linear response in PBEsol predicts that NaZnSb (sodium zinc antimonide) (P4/nmm) has an electron-phonon coupling λ of 0.97. linear response in PBEsol predicts that Zr2TiTc2 (I4/mmm) has an electron-phonon coupling λ of 0.95. linear response in PBEsol gives RaPdTl (P-62m) an electron-phonon coupling λ of 0.63. linear response in PBEsol predicts that Rh3InPbSe2 (R-3m) has an electron-phonon coupling λ of 0.31. linear response in PBEsol gives ordered Zr0.5Ti0.5Al3 (Fm-3m) an electron-phonon coupling λ of 0.36. linear response in PBEsol gives YAg (Pm-3m) an electron-phonon coupling λ of 0.33. When LaIr3Ga2 (P6/mmm) is measured, the electron–phonon coupling constant is 0.63 (hexagonal CeCo3B2-type, ceramic, by McMillan's formula, heat capacity and Tc). linear response in PBEsol predicts that LaIr3Ga2 (P6/mmm) has an electron-phonon coupling λ of 1.54. linear response in PBEsol gives Nb5W (Cmmm) an electron-phonon coupling λ of 0.88. linear response in PBEsol predicts that Li2AgIn (F-43m) has an electron-phonon coupling λ of 0.38. linear response in PBEsol gives Li2SrAl (Fm-3m) an electron-phonon coupling λ of 0.72. linear response in PBEsol predicts that Li2RhSi (F-43m) has an electron-phonon coupling λ of 0.43. linear response in PBEsol gives Ti5Tc2Zn (P4/mmm) an electron-phonon coupling λ of 0.72. linear response in PBEsol predicts that Zr2Nb5Zn (P4/mmm) has an electron-phonon coupling λ of 1.00. linear response in PBEsol predicts that AcTc4Ge2 (Cmmm) has an electron-phonon coupling λ of 0.47. linear response in PBEsol gives KCd2 (Imma) an electron-phonon coupling λ of 0.45. linear response in PBEsol gives Pt2CuGa (P4/mmm) an electron-phonon coupling λ of 0.16.